Calculated properties

Formula; Symmetry; System; Functional; Remark; Result; experiment
InCrF4; P-43m; on the lattice of InTiF4; PBEsol; -; "mean distance to the nearest neighbour 1.956 Å; mean distance from the Cr site to its 4 nearest neighbours 1.832 Å"; -
zincblende Si0.5Sn0.5; -; +2% uniaxial strain along [111]; PBE; -; lowest optical phonon at the zone centre (negative if imaginary) 324.4 cm⁻¹; -
triclinic AsNbO4; P-1; -; MACE-MPA-0+D3(BJ) (machine-learned potential); -; bulk modulus 50 GPa; -
Ca2GaSb; Amm2; -; LDA; -; energy of formation -0.78 eV per atom; -
beta-Ga2O3; -; -; PBE0@PBE; -; calculated smallest direct gap 4.750 eV; smallest direct gap 4.9 eV (β, ARPES)
tetragonal LaOCl; P4/nmm; +1.5% biaxial strain in the (100) plane; PBE; doubtful; hole mass (harmonic mean over directions) 1.079 m_e; -
orthorhombic tungsten titanium oxide WTiO4; Cmmm; -; PBE; -; density of states within about 0.2 eV of the Fermi level 0.594 states/eV per atom; -
orthorhombic GeHfO8Si2; Pmmm; -; SevenNet-0 (machine-learned potential); -; lowest optical phonon at the zone centre (negative if imaginary) -88.22 cm⁻¹; -
rhombohedral K3RbS4Se; R3m; -; rev-vdW-DF2; -; calculated smallest direct gap 1.350 eV; -
Sr2RuSnO6; P4/mmm; -; r2SCAN+rVV10; -; net moment 0.20 μB per atom; -
orthorhombic Al4NSb3; Amm2; -; LDA; doubtful: the result may have an error that comes from the set-up or the analysis; mean distance from the Al site to its first shell of neighbours 2.303 Å; -
rhombohedral lanthanum neodymium hydride LaNdH6; R-3m; +0.75% biaxial strain in the (0001) plane; LDA; -; strain normal to the (0001) plane -0.226 %; -
Pb3P2As4Cl4; P3m1; at 4 GPa; LDA; -; calculated band gap 0.00 eV; -
trigonal MoCo8Ni intermetallic; P3m1; -; PBEsol; -; "density of states within about 0.2 eV of the Fermi level 0.991 states/eV per atom; spin polarisation near the Fermi level -48.04 %; largest spin moment on one atom 1.656 μB"; -
trigonal CGe2Si3; P3m1; -; PW91; -; density of states within about 0.2 eV of the Fermi level 0.113 states/eV per atom; -
cubic ordered MgTe0.75Se0.25; P-43m; -; PET-OMat-S+D3(BJ) (machine-learned potential); -; volume 31.1 Å³ per atom; -
triclinic Se5Te; P1; -2% uniaxial strain along [001]; PBEsol; -; volume 25.2 Å³ per atom; -
monoclinic gallium tin oxide Ga4SnO8; C2/m; -; MACE-MPA-0 (machine-learned potential); -; "shear modulus (Hill average) 62.22 GPa; Young's modulus (Hill average) 162.1 GPa; Poisson's ratio (Hill average) 0.302; longitudinal speed of sound in a polycrystal 6.273 km/s; transverse speed of sound in a polycrystal 3.339 km/s; elastic Debye temperature 484.7 K"; -
cubic cadmium lithium germanide Cd2LiGe; F-43m; -; PET-OMAD-S (machine-learned potential); -; volume 19.1 Å³ per atom; -
orthorhombic ordered InP0.25As0.25Sb0.5; Pmm2; -; PET-OMat-S (machine-learned potential); -; bulk modulus 43 GPa; -
Ir3Ga; P63/mmc; -; PBEsol; -; density of states within about 0.2 eV of the Fermi level 0.998 states/eV per atom; -
trigonal S9SeSn4V; P3m1; -; HSE03; -; calculated band gap 0.00 eV; -
TiPtSiGe; Pmn21; -; PBE; -; density of states within about 0.2 eV of the Fermi level 0.422 states/eV per atom; -
hexagonal copper telluride CuTe; P63/mmc; -; rev-vdW-DF2; -; volume 20.6 Å³ per atom; CuTe (Pmmn): volume 22.45 Å³/atom (diffraction)